First-principles data

DFT (PBEsol) gives TaMnIr6 (space group P4/mmm) (spins parallel) a maximum atom-resolved spin moment of 2.888 μB, an average DOS within approximately ±0.4 eV of the Fermi level of 0.742 states/eV per atom and a spin polarization near the Fermi level of 34.43 %.
PBEsol+SOC gives rhombohedral CoBaC<sub>2</sub>O<sub>6</sub> (space group R-3m) (moments aligned ferromagnetically) a maximum atom-resolved spin moment of 2.580 μB and a maximum absolute local orbital moment of 0.406 μB.
AM05 gives rhombohedral Cu<sub>2</sub>MnSeO<sub>6</sub> (space group R3) (in the MnCu<sub>2</sub>TeO<sub>6</sub> lattice) a maximum atom-resolved spin moment of 2.174 μB.
HSE06 hybrid DFT gives tetragonal Fe<sub>4</sub>YbBaO<sub>7</sub> (space group I-4) (remark: 4f moments left out) a maximum atom-resolved spin moment of 3.913 μB.
LDA+U predicts that defect chalcopyrite Ga<sub>2</sub>CoS<sub>4</sub> (ferromagnetic alignment) has a maximum atom-resolved spin moment of 2.380 μB.
mTASK predicts that monoclinic C<sub>8</sub>H<sub>20</sub>AsLiO<sub>4</sub> (space group C2/c) has a maximum atom-resolved spin moment of 0.819 μB.
HSE06 hybrid DFT predicts that monoclinic HfCrNaTe<sub>4</sub> (space group Cm) (alternating spin-up and spin-down (010) planes) has a maximum atom-resolved spin moment of 3.435 μB.
MGGAC predicts that tetragonal PtFe<sub>4</sub> (space group I4/m) (↑↑↓) has a maximum atom-resolved spin moment of 2.828 μB.
DFT-LDA predicts that rhombohedral BiOsBa<sub>2</sub>O<sub>6</sub> (space group R-3) has a maximum atom-resolved spin moment of 1.726 μB.
r2SCAN meta-GGA gives GdVO4 (space group I41/amd) (-1.6% uniaxial strain along [001]) a maximum atom-resolved spin moment of 6.751 μB, a strain energy of 3.146 meV atom⁻¹ and a uniaxial tensile stress (negative in compression) of -4.429 GPa.
HSE06 hybrid DFT gives orthorhombic CdPrCsSe<sub>3</sub> (space group Cmcm) (biaxially strained by -1% in the (001) plane) a maximum atom-resolved spin moment of 1.999 μB.
r2SCAN meta-GGA predicts that trigonal CrLiRb<sub>2</sub>I<sub>6</sub> (space group P-3m1) (-2.25% equibiaxial strain in (0001), other strain components zero) has a maximum atom-resolved spin moment of 2.906 μB.
MGGAC predicts that orthorhombic EuI<sub>2</sub> (space group Pnma) has a maximum atom-resolved spin moment of 6.659 μB.
PBEsol+SOC gives cubic perovskite NpBaO<sub>3</sub> a maximum atom-resolved spin moment of 2.657 μB and a maximum absolute local orbital moment of 2.338 μB.
r2SCAN meta-GGA predicts that monoclinic Ni<sub>2</sub>MgCl<sub>6</sub> (space group C2/m) has a maximum atom-resolved spin moment of 1.605 μB.
DFT-LDA gives hexagonal SnMn<sub>4</sub>Sb<sub>3</sub> (space group P-6m2) (↑↑↓) a maximum atom-resolved spin moment of 2.278 μB.
WC predicts that tetragonal MnTl<sub>2</sub>SiS<sub>4</sub> (space group I-42m) (in the Tl<sub>2</sub>MnSiSe<sub>4</sub> lattice) has a maximum atom-resolved spin moment of 4.186 μB.
PBEsol+U+SOC gives RbFeF6 (space group R-3m) (on the lattice of RbRuF6) a maximum atom-resolved spin moment of 2.715 μB and a maximum absolute local orbital moment of 0.004 μB.
When WNiSr2O6 (I4/m) is measured, the ordered moment is 1.9 μB (for Ni, give or take 0.2, at 1.5 K, by neutron diffraction, on a powder). HSEsol predicts that cubic double perovskite WNiSr<sub>2</sub>O<sub>6</sub> has a maximum atom-resolved spin moment of 1.724 μB.
r²SCAN+D3(BJ) gives CuSiO3 (space group Pmma) (-0.8% biaxial strain in the (001) plane) (remark: not the ground state) a maximum atom-resolved spin moment of 0.694 μB, a strain energy of 0.957 meV atom⁻¹ and a half-trace of the in-plane stress tensor (compression negative) of -1.518 GPa.
HSE06+D3(BJ) gives VNb2WSe8 (space group Pmm2) a maximum atom-resolved spin moment of 1.606 μB.
As measured, unstrained MnSrSb2 (orthorhombic Pnma) has an ordered moment of 4 μB (single crystal, for Mn, 80 K, single-crystal neutron diffraction). HISS gives tetragonal MnSrSb<sub>2</sub> (space group P4/nmm) (+1.5% equibiaxial strain in (001), other strain components zero) a maximum atom-resolved spin moment of 4.566 μB.
In the lab, CuCaO2 (P4/mmm) shows an ordered moment of 0.51 μB (for Cu). revTPSS gives orthorhombic CuCaO<sub>2</sub> (space group Pmmn) a maximum atom-resolved spin moment of 0.599 μB.
When Mn2O3 (Pbca) is measured, the ordered moment is 3.1 μB (for Mn, 2 K, neutron powder diffraction). OFR2 gives α-Mn<sub>2</sub>O<sub>3</sub> (space group Ia-3) a maximum atom-resolved spin moment of 3.783 μB.